Simulation summary

- rhombohedral Ru3TiBa4O12 (R-3m), 7.5 GPa: MS1 highest spin magnetic moment among all atomic sites 1.099 μB
- monoclinic FeRbSe2 (C2/c): PBEsol highest spin magnetic moment among all atomic sites 2.742 μB; vs expt.: ordered moment = 2.66 μB (powder, for Fe, neutron diffraction)
- rhombohedral CrCl3: LDA highest spin magnetic moment among all atomic sites 3.124 μB; vs expt.: ordered moment = 2.86 μB (single crystal, for Cr, 5.5 K, single-crystal neutron diffraction)
- triclinic FeTl2BiO6 (P1), ferromagnetic alignment: PBEsol highest spin magnetic moment among all atomic sites 3.645 μB
- rhombohedral CrSiSe3 (R-3): mBJ highest spin magnetic moment among all atomic sites 2.842 μB
- orthorhombic Pd6Gd3Sb5 (Pmmn): PBE+U highest spin magnetic moment among all atomic sites 6.940 μB
- trigonal MnSe (P-3m1), ε_biax = +2% in the (0001) plane: mTASK highest spin magnetic moment among all atomic sites 4.556 μB
- V3Ru2Fe2 (C2/m), spins 120° spiral: PBEsol highest spin magnetic moment among all atomic sites 1.220 μB, relative energy ΔE (FM start = 0) 63.51 meV per Fe atom
- trigonal Co9FeCr2N3 (P-3m1): HSE06 highest spin magnetic moment among all atomic sites 3.612 μB
- triclinic FeSCl7 (P1): vdW-DF2 highest spin magnetic moment among all atomic sites 3.666 μB
- tetragonal VGdO4 (I41/amd), ε_biax = -1.5% in the (100) plane: HSE06 highest spin magnetic moment among all atomic sites 6.842 μB
- Sr2UCu2S5 (C2/m), +1% uniaxial strain along [001]: HSE06 highest spin magnetic moment among all atomic sites 1.874 μB
- monoclinic CrAgP2S6 (P2/c), +2.4% strain along the [001] axis, no transverse cell relaxation: HSE12s (remark: not the ground state) highest spin magnetic moment among all atomic sites 3.143 μB
- monoclinic Rh2CoSe4 (C2/m): HSE06 highest spin magnetic moment among all atomic sites 1.366 μB
- Lu4Sc2IrO12 (P1): HSE06 highest spin magnetic moment among all atomic sites 1.474 μB
- tetragonal TaCrSr2O6 (P4/mbm), in the ferromagnetic phase: HSE06 highest spin magnetic moment among all atomic sites 2.783 μB